DFT results

- BiSbSe3, Zn_Bi in a sheet, 1 in 7: PBEsol (remark: doubtful) work function 5.51 eV
- Bi2InSbTe6, V_Te^{0} (site 5 of 6) in a sheet, 20-atom cell: PBE (remark: doubtful) work function 4.71 eV
- Pt2GeSi, film with its surfaces parallel to the (100) planes, about 8 Å thick ({110} on the underlying tetragonal axes): PW91 work function 4.97 eV
- rhombohedral rhodium(III) sulfide(0001) surface (R-3c, #167), 5.3 Å film: PBE work function 5.02 eV
- Al (Fm-3m), (110) surface, 5.7 Å film: WC work function 4.20 eV [observed: work function = 4.28 eV (fcc, (110) face)]
- Li2GaPTe (P4/mmm), (110) surface, 7.6 Å film: PBEsol work function 4.52 eV
- TiW (Cmmm), (010) surface, 9.1 Å film: PBE work function 4.62 eV
- orthorhombic hafnium niobium nitride (Hf2NbN3) (Immm, #71), (001) surface plane, 4.7 Å film: revPBE work function 3.15 eV
- monoclinic platinum nickel silicide (Pt3NiSi4) (P21/m, #11), (010) surface plane, 7.1 Å film: r2SCAN work function 4.77 eV
- Li4OI2, V_Li^{0} (9-fold site) in a sheet, 28-atom cell: PBEsol (remark: doubtful) work function 6.13 eV
- NiIrSi2 (Pmn21), (100) surface, 5.2 Å film: PBEsol work function 4.88 eV
- fluorite-type Al2Cu(110) surface, 10.1 Å film: rSCAN work function 4.65 eV